Computed values

[GW (G₀W₀@PBE)] GaP: calculated band gap = 1.99 eV [experiment: band gap 2.24 eV (sphalerite, 298 K)]
[DFT (PBEsol)] BN (space group F-43m), +2% biaxial strain in the (111) plane: electron effective mass = 0.38 m_e
[r2SCAN meta-GGA] TiAl (space group P-3m1): resistivity times mean free path, ρλ (in the basal plane) = 8.311 10⁻¹⁶ Ω m², resistivity times mean free path, ρλ (along c) = 31.91 10⁻¹⁶ Ω m²
[DFT (PBE)] GaYN2 (space group P-4m2): calculated band gap = 0.39 eV
[PBEsol+D3(BJ)] MgSiO3 (space group R-3c): calculated smallest direct gap = 3.643 eV [experiment: MgSiO3 (enstatite, Pbca): band gap 8.8 eV (300 K, normal-incidence specular reflectance)]
[DFT (PBEsol)] rock-salt CaS (space group Fm-3m): electron effective mass = 0.40 m_e
[DFT (PBEsol)] IrCu (space group P-6m2) (remark: without LO-TO splitting): highest zone-center phonon = 250 cm-1
[r2SCAN meta-GGA] AlCu (space group P63/mmc): resistivity at 300 K = 7.8 μΩ cm [experiment: AlCu (body-centered orthorhombic): resistivity 11.4 μΩ cm]
[DFT (PBE)] NiRuAl (space group P3m1): calculated band gap = 0.00 eV
[DFT (PBEsol)] AgCuSn2 (space group Pmm2), on the lattice of AgCuAl2: calculated band gap = 0.00 eV
[PET-OMat-S (machine-learned potential)] wurtzite CdS (space group P63mc), +1.5% biaxial strain in the (0001) plane: energy relative to the unstrained cell = 3.235 meV/atom, mean in-plane stress, positive in tension = 1.305 GPa
[PET-OMAD-S (machine-learned potential)] NaCl-type CaTe, -1% biaxial strain in the (111) plane: volume = 30.8 Å³/atom [experiment: unstrained CaTe (Fm-3m): volume 31.93 Å³/atom (diffraction)]
[DFT-LDA] Cu2ScGaO4 (space group R-3m), 1 + 1 superlattice: electron effective mass = 0.46 m_e
[PET-OMAD-S (machine-learned potential)] L12 Pd3Pt (space group Pm-3m): volume = 14.6 Å³/atom
[DFT (PBEsol)] B3N2As (space group I-4m2), -0.8% biaxial strain in the (001) plane: volume = 8.0 Å³/atom
[optB88-vdW] WSiC2 (space group P3m1): volume = 11.8 Å³/atom
[PBE+rVV10L] AlBNAs (space group R3m): lowest optical phonon at the zone centre (negative if imaginary) = 152.8 cm⁻¹
[DFT (PBEsol)] Rb2PtTe2 (space group Immm): calculated smallest direct gap = 1.356 eV
[PET-MAD-S 1.6 (machine-learned potential)] Ca2ZnN2 (space group I4/mmm): volume = 15.9 Å³/atom [experiment: volume 16.26 Å³/atom (diffraction)]
[DFT (PBE)] SrSn2Sb2 (space group P-3m1), on the lattice of SrZn2Sb2: density of states within about 0.2 eV of the Fermi level = 0.398 states/eV per atom
[PET-OMat-S (machine-learned potential)] Al2BP3 (space group I-4m2), +1% uniaxial strain along [100]: energy relative to the unstrained cell = 0.780 meV/atom, uniaxial stress, positive in tension = 1.469 GPa
[DFT-LDA] half-Heusler LiZnP, at 12 GPa: volume = 13.0 Å³/atom [experiment: LiZnP (F-43m) at ambient pressure: volume 16.08 Å³/atom (diffraction)]
[TPSS] ScAlN2 (space group P3m1), +1.6% biaxial strain in the (0001) plane: calculated band gap = 3.12 eV
[revTPSS] rock-salt TaC (space group Fm-3m), at 2 GPa: volume = 11.0 Å³/atom [experiment: TaC (Fm-3m) at ambient pressure: volume 11.04 Å³/atom (diffraction)]